First-principles data

With perturbation theory (r²SCAN), we obtain for KNbS2 in P63/mmc (temperature: 300, bands: hse06, carriers: holes, doping: 19) an electronic permittivity, as AMSET was given it of 10.2. With r²SCAN+rVV10, we obtain for BaPtSb in P-6m2 a volume of 29.3 Å³/atom. Calculations on YCoH<sub>4</sub> in No. 63 with DFT-r2SCAN yield a formation energy of -0.53 eV/atom. With DFT-r2SCAN, we obtain for Th<sub>2</sub>As<sub>2</sub>O in No. 14 a density of 9.00 g/cm³, an energy above competing phases of 115 meV/atom and a cohesive energy of 6.32 eV/atom. With Boltzmann equation in r²SCAN, with Se's mass set to 21, we obtain for phenakite-type Li<sub>2</sub>SeO<sub>4</sub> (temperature: 300, mass of: Se, mass: 21.0) a share of the lattice thermal conductivity that is tunnelling between modes at 300 K by the Boltzmann equation in r2SCAN, with one element's mass changed of 14 %, a share of the heat-carrying phonons' scattering that is by four-phonon collisions at 300 K by the Boltzmann equation in r2SCAN, with one element's mass changed of 21 % and a free path beyond which half of the heat is carried at 300 K by the Boltzmann equation in r2SCAN, with one element's mass changed of 40.3 nm. Calculations on BiO(NO<sub>3</sub>) in No. 8 with r²SCAN+rVV10 yield a density of 6.22 g/cm³, an energy above competing phases of 116 meV/atom and a cohesive energy of 3.82 eV/atom. When BiO(NO3) (phase not stated) is measured, the density is 4.93 g/cm³ (298 K). With perturbation theory (r²SCAN), we obtain for CsBi2Br7 in P-1 an electronic permittivity, as AMSET was given it of 4.3. With DFT-r2SCAN, we obtain for Cs<sub>3</sub>AuI<sub>2</sub> in No. 164 a density of 4.25 g/cm³, an energy above competing phases of 27 meV/atom and a cohesive energy of 2.61 eV/atom. Calculations on Zr3SiC2 in P63/mmc with DFT-r2SCAN yield a density of 5.93 g/cm³, an energy above competing phases of 76 meV/atom, a cohesive energy of 7.08 eV/atom and a states at Fermi level of 0.28 per eV per atom. Calculations on MgScAlO4 in R3m (temperature: 300) with Boltzmann equation in PET-MAD, on a structure that the potential relaxed and DFT didn't yield a mean lattice thermal conductivity at 300 K by the Boltzmann equation in a learned potential of 18.81 W/(m K), a lattice thermal conductivity in its best direction at 300 K by the Boltzmann equation in a learned potential of 20.42 W/(m K), a lattice thermal conductivity in its worst direction at 300 K by the Boltzmann equation in a learned potential of 15.59 W/(m K), a ratio of the best direction's lattice thermal conductivity to the worst's at 300 K by the Boltzmann equation in a learned potential of 1.31, a mean lattice thermal conductivity with one isotope of each element at 300 K by the Boltzmann equation in a learned potential of 18.93 W/(m K) and a mean width of the phonons, as a share of their frequency, at 300 K by the Boltzmann equation in a learned potential of 1.7 %. As measured, MgScAlO4 (R-3m) has a thermal conductivity of 6.2 W/(m K) (295 K, dc heated bar). Calculations on SrZn<sub>2</sub>Sb<sub>2</sub> in No. 164 with DFT-r2SCAN yield a density of 5.63 g/cm³, an energy above competing phases of -42 meV/atom and a cohesive energy of 2.57 eV/atom. Calculations on HgBr2 in P-3m1 with r²SCAN+D4 yield a formation energy of -0.53 eV/atom. Experimentally, HgBr2 (orthorhombic, Cmc21) has a formation enthalpy of -169 kJ/mol.